{"compound": "hexagonal Sc2InP3", "space_group": "P-6m2, no. 187", "method": "MACE-MPA-0 (machine-learned potential)", "remark": "without LO-TO splitting", "maximum zone-center phonon frequency (no LO-TO splitting) [cm^-1]": 306}
{"compound": "trigonal YAl3N4", "space_group": "P3m1, no. 156", "method": "DFT-PBEsol", "remark": "without LO-TO splitting", "maximum zone-center phonon frequency (no LO-TO splitting) [cm^-1]": 804}
{"compound": "SiGe", "space_group": "P3m1", "system": "+1.5% uniaxial strain along [0001], other dimensions held", "observed": "Si0.5Ge0.5 (diamond-type random alloy, Fd-3m): highest zone-centre phonon 490 cm⁻¹ (film, 300 K, Raman scattering)", "method": "DFT-PBEsol", "remark": "without LO-TO splitting", "maximum zone-center phonon frequency (no LO-TO splitting) [cm^-1]": 471}
{"compound": "wurtzite CdS", "space_group": "P63mc, no. 186", "system": "at 3 GPa", "observed": "CdS (F-43m): highest zone-centre phonon 246 cm⁻¹ (film, 4.1 nm, 100 K, in situ resonant Raman)", "method": "DFT-PBE", "remark": "without LO-TO splitting", "maximum zone-center phonon frequency (no LO-TO splitting) [cm^-1]": 302}
{"compound": "rhombohedral NiAl", "space_group": "R-3m, no. 166", "system": "+1.6% biaxial strain in the (0001) plane", "method": "PET-OMat-S (machine-learned potential)", "remark": "without LO-TO splitting", "maximum zone-center phonon frequency (no LO-TO splitting) [cm^-1]": 334}
{"compound": "tetragonal WVN2", "space_group": "P4/mmm, no. 123", "method": "MACE-MPA-0 (machine-learned potential)", "remark": "without LO-TO splitting", "maximum zone-center phonon frequency (no LO-TO splitting) [cm^-1]": 387}
{"compound": "HgZnSeTe", "space_group": "P3m1", "method": "Stillinger-Weber (force field)", "remark": "without LO-TO splitting", "maximum zone-center phonon frequency (no LO-TO splitting) [cm^-1]": 291}
{"compound": "Hf4Si3Ge", "space_group": "P2/m", "method": "PET-OMAD-S (machine-learned potential)", "remark": "without LO-TO splitting", "maximum zone-center phonon frequency (no LO-TO splitting) [cm^-1]": 356}